Computed values

compound	space group	system	theory	remark	result	measured
MnPdPtTe$_{6}$	No. 149	-	HSEsol	-	calculated energy gap 0.00 eV	-
C$_{30}$H$_{12}$O$_{4}$	No. 2	pressurized to 2 GPa	HSE06+D3	-	V/N 8.8 Å3/atom	C30H12O4 (P-1) at ambient pressure: volume 9.88 Å³/atom (298 K, diffraction)
MnNiGe	P63/mmc	-	PBEsol	-	E$_{f}$ -0.27 eV per atom	-
In$_{6}$S$_{7}$	No. 11	(010) biaxial strain, ε$_{∥}$ = -2.25%, ε$_{⊥}$ = 0	r²SCAN	-	strain energy 8.403 meV/atom; half-trace of the in-plane stress tensor (compression negative) -2.595 GPa	-
GeMg$_{2}$O$_{6}$Sn$_{3}$	No. 8	-	HSE06	-	calculated energy gap 2.10 eV	-
Na3SeH	Pm-3m	-	PBEsol	-	E$_{f}$ -0.69 eV per atom	-
Cu$_{3}$Ti$_{2}$	No. 129	under +2.25% shear between [100] and [001]	EAM (force field)	doubtful: it relaxed to a cell whose proportions differ from the given one's by over 8%	strain energy 1.699 meV/atom; shear stress 1.723 GPa	-
AuCo$_{9}$Sn$_{2}$	No. 164	-	PBEsol+DMFT	-	long-time d-shell moment in the paramagnet (maximum over sites) 1.733 μ_B; largest instantaneous d-shell magnetic moment 1.907 μ_B	-
Cr$_{2}$Ga$_{2}$S$_{5}$Se	No. 8	magnetic moments reversed on every other (001) plane	rev-vdW-DF2	-	V/N 19.6 Å3/atom	-
IrNi$_{2}$Ta	No. 123	-	HSE06	-	E$_{f}$ -0.47 eV per atom	-
CeBiTe	P4/nmm	-4.5% biaxial strain in the (100) plane	PBEsol	-	total magnetic moment per atom 0.22 μB/atom	-
S$_{4}$Se$_{6}$Sn$_{4}$Ti	No. 156	-	PET-OMat-S+D3(BJ) (machine-learned potential)	-	VRH shear modulus G 18.05 GPa; Young's modulus (Voigt–Reuss–Hill average) 46.57 GPa; C11 108.9 GPa; C12 42.34 GPa; C13 15.18 GPa; C33 34.24 GPa	-